DFT results

With HSEsol, we obtain for potassium tetrathioarsenate (K$_{3}$AsS$_{4}$) [I$\bar{4}$3m, No. 217] a computed E$_{g}$ of 3.2 eV. With hybrid DFT (HSE06), we obtain for AlAgBa$_{2}$S$_{4}$ [P$\bar{1}$, No. 2] a computed E$_{g}$ of 3.5 eV. Calculations on MgCdSe2 [Pmc21] with hybrid DFT (HSE06) yield a computed E$_{g}$ of 2.6 eV. With HSE06+D3, we obtain for Hg$_{3}$AsO$_{4}$I [P2$_{1}$, No. 4] a computed E$_{g}$ of 2.3 eV. With hybrid DFT (HSE06), we obtain for pyrochlore lead metastannate a computed E$_{g}$ of 0.0 eV. When PbSnO3 (Fd-3m) is measured, the band gap is 2.8 eV (powder, UV-vis diffuse reflectance). With HSEsol, we obtain for CdRbSb [Pnma, No. 62] a computed E$_{g}$ of 0.6 eV. Calculations on TaIrKO$_{6}$ [Imm2, No. 44] with r²SCAN+rVV10 yield a computed E$_{g}$ of 0.3 eV. With hybrid DFT (HSE06), we obtain for NbNBr [R$\bar{3}$m, No. 166] a computed E$_{g}$ of 0.0 eV. With r²SCAN+rVV10, we obtain for chlorine oxytrifluoride (ClOF$_{3}$) [P2$_{1}$2$_{1}$2$_{1}$, No. 19] a computed E$_{g}$ of 4.3 eV. With hybrid DFT (HSE06), we obtain for chalcopyrite CaGeN$_{2}$ a computed E$_{g}$ of 4.1 eV. Calculations on NbScSrBaO$_{6}$ [I$\bar{4}$, No. 82] with an optimally tuned hybrid with spin-orbit coupling yield a computed E$_{g}$ of 4.9 eV. Calculations on Bi$_{2}$AgNaS$_{4}$ [Imma, No. 74] with hybrid DFT (HSE06) yield a computed E$_{g}$ of 1.4 eV. Calculations on MnFeSiN3 [P21] with DFT (r2SCAN) yield a computed E$_{g}$ of 0.3 eV. Calculations on Ge2H2O3 [R-3] with r²SCAN+D4 yield a computed E$_{g}$ of 5.7 eV. With HSEsol, we obtain for CdMg$_{4}$S$_{5}$ [I$\bar{4}$, No. 82] a computed E$_{g}$ of 3.9 eV. With DFT (r2SCAN), we obtain for Mn$_{2}$ThP$_{2}$ [I4/mmm, No. 139] (without spin polarization) a computed E$_{g}$ of 0.0 eV.